At the r2SCAN+rVV10+SOC level, Be2Ge2P3As (C2, monoclinic) shows a cell volume per atom of 18 Å^3/atom.

At the HSE06 level, YZr2Al6 (P6/mmm, hexagonal) shows a lowest Γ-point phonon frequency excluding acoustic modes (imaginary reported as negative) of 132.0 cm^-1.

According to PET-OMAD-S (machine-learned potential), cubic perovskite BaMoO3 (Pm-3m, cubic) (-2% uniaxial strain parallel to [111]) has an E_strained − E_unstrained of 3.358 meV per atom and a σ (uniaxial, tension positive) of -4.172 GPa.

According to PET-OMat-S (machine-learned potential), Y2PtCu (Amm2, orthorhombic) (remark: without LO-TO splitting) has a highest optical phonon frequency at Γ of 167 cm^-1.

At the PET-OMat-S (machine-learned potential) level, Zn6S5Te (P3m1, trigonal) shows a Voigt–Reuss–Hill shear modulus of 29.33 GPa, an aggregate Young's modulus Y (VRH) of 75.47 GPa, a C11 of 95.93 GPa, a C12 of 39.44 GPa, a C13 of 34.06 GPa and a C33 of 126.2 GPa.

According to DD-PBE0, CaMgO2 (P4/nmm) has a calculated E_g of 5.6 eV.

According to HISS, PtGaGe (F-43m, cubic) has a cell volume per atom of 17 Å^3/atom.

At the PET-MAD-S 1.6 (machine-learned potential) level, InGa2Al2N5 (Cm) shows a longitudinal sound speed in the polycrystalline material of 7.813 km/s, a shear sound speed (polycrystalline) of 4.427 km/s and an elastic Debye temperature θ_D of 645.2 K.

At the PET-OMAD-S (machine-learned potential) level, Ga2Al2P3Sb (Cmm2, orthorhombic) shows a shear sound speed (polycrystalline) of 3.183 km/s and an elastic Debye temperature θ_D of 375.3 K.

According to HSE06, ZnCd4S2Se3 (R3m, rhombohedral) (+2% biaxial strain in (0001), no Poisson relaxation) has a lowest Γ-point phonon frequency excluding acoustic modes (imaginary reported as negative) of 28.57 cm^-1.

According to r2SCAN, PdNiCuGa (I-4m2) has a ΔH_f of -0.3 eV atom⁻¹.

At the PBEsol level, LuSnSbO6 (P312, trigonal) shows a conduction-band effective mass of 0.32 m0.

According to HSE06, caesium niobate (R3m, rhombohedral) has a calculated min. direct gap of 4.690 eV.

At the PBEsol level, NbPtGa (F-43m) (-1% uniaxial strain along [001]) shows a cell volume per atom of 18 Å^3/atom.

Experiment gives unstrained SeO2 (P42/mbc) a volume of 14.75 Å³/atom (286 K, diffraction). According to r2SCAN+D3(BJ), α-selenium(IV) oxide ((001) plane strained biaxially by -2%) has a cell volume per atom of 14 Å^3/atom.

According to PBEsol, MnFe2Ge3 (Cmmm, orthorhombic) has a density of states within about 0.2 eV of the Fermi energy of 0.634 states/eV per atom, a spin polarization near E_F of -50.15 % and a max. atomic spin moment m_s of 1.847 μ_B.